Calculated properties

Task: estimate the EAM (force field) result for Ti2TaMoAl12 in P4/mmm (+1.5% shear strain between [110] and [001]) (remark: doubtful: it relaxed to a cell whose proportions differ from the given one's by over 8%).
Answer: E_strained − E_unstrained 0.350 meV atom⁻¹ and tangential stress 0.442 GPa

Q: What does r2SCAN+D4 give for ε-indium monoselenide?
A: The V/N is 29.8 Å^3/atom.

Q: What does PBE+U give for Ba3HfTi2O9 in P4mm?
A: The electron effective mass is 0.75 m_e.

Q: What does r2SCAN meta-GGA give for HfWN2 in P-6m2?
A: The density of states N(E) averaged over approximately E_F ± 0.2 eV is 0.278 states/eV per atom.

Q: What does rev-vdW-DF2 give for Pb3GeO4 in Cm?
A: The average nearest-neighbor distance at the 4-coordinate Pb site is 2.429 Å.

Task: estimate the DFT-LDA result for RbLaIrO4 in I4mm (remark: doubtful: it includes the strain energy of another functional's geometry).
Answer: formation energy per atom -2.13 eV/atom

Q: What does revPBE give for Ni2AlFe in P4/mmm (+3% uniaxial strain along [001])?
A: The net magnetic moment μ is 0.87 μB/atom.

Q: What does MACE-MPA-0 (machine-learned potential) give for KScCo2O6 in P4/mmm?
A: The lowest optical phonon frequency at Γ (imaginary shown as negative) is -223.0 cm^-1.

Q: What does DFT-LDA give for MnCo in Pm-3m (-3% biaxial strain in the (111) plane)?
A: The V/N is 10.4 Å^3/atom.

Q: What does MACE-MPA-0+D3(BJ) (machine-learned potential) give for ordered Al2S1.5Se1.5 in P2/m (+1.5% uniaxial strain along [100])?
A: The V/N is 19.8 Å^3/atom.

Task: estimate the AM05 result for a 2D form of VSnS2Se2 (+0.75% uniaxial strain in its plane, at right angles to a shortest lattice vector).
Answer: net magnetic moment μ 0.13 μB/atom

Task: estimate the DFT (PBE) result for ordered Cd0.5Hg0.5Se in P-4m2 (-0.5% biaxial strain in the (001) plane).
Answer: V/N 30.2 Å^3/atom

Q: What does PBEsol+D3(BJ) give for GaAl3N4 in P-43m?
A: The G_VRH is 112.1 GPa, the VRH-averaged elastic modulus E is 285.1 GPa, the C11 is 289.3 GPa, the C12 is 167.7 GPa and the C44 is 168.7 GPa.

Q: What does MACE-MPA-0 (machine-learned potential) give for HfSn3Te8 in R-3m?
A: The G_VRH is 10.65 GPa, the VRH-averaged elastic modulus E is 27.47 GPa, the C11 is 36.02 GPa, the C12 is 15.79 GPa, the C13 is 13.45 GPa and the C33 is 38.37 GPa.

Q: What does DFT (PBEsol) give for HfSnO4 in P2/c?
A: The calculated direct band gap is 3.405 eV.

Q: What does HSE06@PBE give for InAlO3 in P63/mmc (+1% biaxial strain in the (10-10) plane)?
A: The calculated direct band gap is 3.987 eV.

Q: What does DFT (PBEsol) give for ZrSi5N8 in R-3m?
A: The ε(0) is 26.6.

Q: What does DFT (PBE) give for Na2TaNbO6 in R3 (+2% biaxial strain in the (0001) plane, other dimensions held)?
A: The calculated bandgap energy is 4.17 eV.

Q: What does DFT (PBEsol) give for tin ditelluride (SnTe2) in I-42d?
A: The calculated bandgap energy is 0.00 eV.

Task: estimate the MACE-MPA-0 (machine-learned potential) result for quartz-type boron phosphate (+1% biaxial strain in the (0001) plane).
Answer: E_strained − E_unstrained 1.004 meV atom⁻¹ and ⟨σ_∥⟩ (tension positive) 1.575 GPa

Task: estimate the rev-vdW-DF2 result for SnZnS2 in P-6m2 (at 1.5 GPa) (remark: doubtful: the gap is so narrow that the bands may be crossed or inverted).
Answer: calculated bandgap energy 0.14 eV

Q: What does MACE-MPA-0 (machine-learned potential) give for CuZnAlP2 in Pmmm?
A: The V/N is 18.5 Å^3/atom.

Task: estimate the r2SCAN+rVV10 result for ScPb2SbO6 in P4/mmm (+2.4% biaxial strain in the (100) plane).
Answer: hole effective mass (harmonic mean over directions) 0.612 m_e, E_strained − E_unstrained 13.93 meV atom⁻¹ and ⟨σ_∥⟩ (tension positive) 6.750 GPa

Q: What does PET-OMat-S (machine-learned potential) give for Ni6In2BiSb in Pmm2?
A: The bulk modulus B is 117 GPa.

Task: estimate the DFT (PBE) result for Na4ZrCO6 in C2 (+3% biaxial strain in the (010) plane).
Answer: electron effective mass 0.59 m_e

Task: estimate the DFT (PBE) result for Ga2Al5BN8 in P3m1.
Answer: hole effective mass (harmonic mean over directions) 0.728 m_e

Q: What does HSE06@PBE give for ordered Mg0.5Zn0.5O in R-3m (+2% biaxial strain in the (0001) plane, other dimensions held)?
A: The calculated direct band gap is 4.163 eV.
When Mg0.5Zn0.5O (alloy, P63mc) is measured, the band gap is 4.5 eV (film).

Task: estimate the DFT (PBEsol) result for Cr3NaN in P-4m2.
Answer: net magnetic moment μ 0.00 μB/atom

Q: What does DFT (PBE) give for PtHgPb4 in I422?
A: The volumetric mass density is 12.53 g cm⁻³, the average nearest-neighbour interatomic distance is 3.067 Å, the unit-cell parameter a is 7.558 Å, the c is 5.682 Å and the average nearest-neighbor distance at the 10-coordinate Pt site is 3.112 Å.

Q: What does PET-OMAD-S (machine-learned potential) give for Re2Zn in I4/mmm (on the lattice of Re2Al) (remark: without LO-TO splitting)?
A: The highest-frequency Γ mode without LO–TO splitting is 226 cm^-1.

Q: What does r2SCAN+D3(BJ) give for AlB3N4 in Imm2 (at 4.5 GPa)?
A: The unit-cell parameter a is 2.620 Å, the unit-cell edge length b is 11.74 Å, the c is 4.680 Å, the volumetric mass density is 2.663 g cm⁻³, the average nearest-neighbour interatomic distance is 1.490 Å and the shortest Al–X distance (X in the first shell) is 1.650 Å.

Task: estimate the DFT (PBE) result for MnVO4 in Cmmm (-1% biaxial strain in the (001) plane).
Answer: unit-cell parameter a 6.291 Å, unit-cell edge length b 6.372 Å, c 2.885 Å, volumetric mass density 4.878 g cm⁻³, average nearest-neighbour interatomic distance 1.907 Å and shortest V–X distance (X in the first shell) 1.903 Å